Formula  Space group  Case  Theory  Remark  Result  expt.
trigonal MgZnTe₂  P3m1, #156  (11-20) biaxial strain, ε∥ = +4.5%, ε⊥ = 0  DFT (PBEsol)  doubtful  static dielectric constant 11.1  -
BiSbTe₃  -  nanosheet, biaxial in-plane strain ε = +1%  PET-MAD-S 1.6 (machine-learned potential)  -  lowest optical phonon at the zone centre (negative if imaginary) 39.90 cm⁻¹  -
zinc-blende aluminum phosphide  F-43m, #216  -0.8% biaxial strain parallel to (110)  GFN1-xTB (tight binding)  -  energy relative to the unstrained cell 1.171 meV/atom; mean in-plane stress, positive in tension -1.141 GPa  -
trigonal InGa₂N₂Sb  P3m1, #156  -  PET-MAD-S 1.6 (machine-learned potential)  -  volume 17.2 Å³/atom  -
monoclinic ZrTi₃O₈  P2/m, #10  -  rigid-ion Morse (force field)  -  volume 11.0 Å³/atom  -
fluorite-type PtSn2  Fm-3m  -  r2SCAN meta-GGA  -  volume 22.8 Å³/atom  volume = 22.25 Å³/atom (diffraction)
rock-salt mercury sulfide  -  -  DFT-LDA  -  density of states within about 0.2 eV of the Fermi level 0.471 states/eV per atom; mean Fermi velocity 5.888 10⁵ m/s  -
tetragonal TiWAl₆  P4/mmm, #123  -0.8% biaxial strain parallel to (001)  PET-OMAD-S (machine-learned potential)  -  lowest optical phonon at the zone centre (negative if imaginary) 125.9 cm⁻¹  -
MoCSi  I4mm  +1.6% biaxial strain in the (001) plane  DFT (PBEsol)  without LO-TO splitting  highest zone-center phonon frequency 441 cm-1  -
tetragonal NaLiSc₂Te₄  P4/mmm, #123  -  AM05  -  volume 25.7 Å³/atom  -
orthorhombic MoFeCu₂  Pmmm, #47  -  MACE-MPA-0 (machine-learned potential)  -  formation energy 0.26 eV/atom  -
hexagonal manganese telluride (MnTe)  P6₃/mmc, #194  -  DFT (PBEsol)  not the ground state; doubtful  volume 20.8 Å³/atom  MnTe (Fm-3m): volume = 26.73 Å³/atom (diffraction)
In₄AlGaS₆  -  nanosheet  DFT (PBE)  -  calculated band gap 2.14 eV  -
GeSSe  -  nanosheet, using the SnSSe cell parameters  HSE06 hybrid DFT  -  calculated band gap 1.18 eV  -
orthorhombic ZnPbS₂  Pmmn, #59  -  DFT-LDA  doubtful: the gap is so narrow that the bands may be inverted  mean electron effective mass 0.27 m_e  -
tetragonal Ti₄IrAu₃  P4/mmm, #123  -  DFT (PBE)  -  calculated band gap 0.00 eV  -
monoclinic W₃Mo₅N₈  C2/m, #12  -  PET-OMat-S (machine-learned potential)  -  shear modulus (Hill average) 219.8 GPa; Young's modulus (Hill average) 545.2 GPa; Poisson's ratio (Hill average) 0.240; longitudinal speed of sound in a polycrystal 7.397 km/s; transverse speed of sound in a polycrystal 4.326 km/s; elastic Debye temperature 660.7 K  -
δ-tungsten mononitride  P-6m2, #187  uniaxial strain ∥ [1-100]: -1%  DFT (PBEsol)  -  mean transverse strain 0.255 %  -
monoclinic Ge₃SiO₈  C2/m, #12  uniaxial strain ∥ [001]: -2.4%  GLLB-SC  -  hole mass (harmonic mean over directions) 1.658 m_e  -
SiSe2  P-3m1  -  r2SCAN+D3(BJ)  -  energy relative to the Ibam structure 91.23 meV/atom  -
monoclinic SnGe₂STe₂  Cm, #8  uniaxial strain ∥ [010]: +1%  DFT (PBE)  -  mean electron effective mass 0.36 m_e  -
orthorhombic MgCuH₃F  Amm2, #38  -  r2SCAN meta-GGA  -  calculated band gap 0.00 eV  -
cubic TiFeSb  F-43m, #216  -  rSCAN  doubtful  formation energy -0.37 eV/atom  -
orthorhombic Sb2Se3  Pnma  -  rev-vdW-DF2  -  calculated smallest direct gap 0.788 eV  smallest direct gap = 1.17 eV (orthorhombic, 298 K)
Mg2GeSiN4  Pc  +3.6% uniaxial strain along [100], other dimensions held  DFT (PBE)  -  calculated band gap 3.25 eV  -
ScTiAl2O6  P-3m1  on the lattice of ScYAl2O6  rSCAN  -  calculated band gap 0.00 eV  -
BaZnO2  P3m1  at 0.5 GPa  rigid-ion Morse (force field)  doubtful: it relaxed to a cell whose proportions differ from the given one's by over 8%  volume 18.0 Å³/atom  BaZnO2 (P3121) at ambient pressure: volume = 17.00 Å³/atom (diffraction)
tetragonal MnFeAl₂  P4/mmm, #123  -  DFT (PBEsol)  -  density of states within about 0.2 eV of the Fermi level 0.797 states/eV per atom; mean Fermi velocity 2.659 10⁵ m/s; spin polarisation near the Fermi level -61.21 %; largest spin moment on one atom 2.115 μB  -
monoclinic Pb₂STe  Pm, #6  -  PET-OMAD-S (machine-learned potential)  -  volume 31.0 Å³/atom  -
tetragonal thallium monoselenide  -  -  r2SCAN meta-GGA  -  lattice constant a 8.146 Å; lattice constant c 7.084 Å; density 8.006 g/cm³; mean distance to the nearest neighbour 2.897 Å  a = 8.036, c = 7.014 Å (TlSe type (tI16)), density = 8.15 g/cm³ (tetragonal)
triclinic TiSn₂HfO₈  P-1, #2  -  MACE-MPA-0 (machine-learned potential)  -  shear modulus (Hill average) 91.29 GPa; Young's modulus (Hill average) 236.2 GPa; Poisson's ratio (Hill average) 0.294; longitudinal speed of sound in a polycrystal 6.803 km/s; transverse speed of sound in a polycrystal 3.677 km/s; elastic Debye temperature 531.8 K  -
rhombohedral BiAlO₃  R3c, #161  uniaxial strain ∥ [0001]: +1.2%  PW91  -  mean electron effective mass 0.41 m_e  -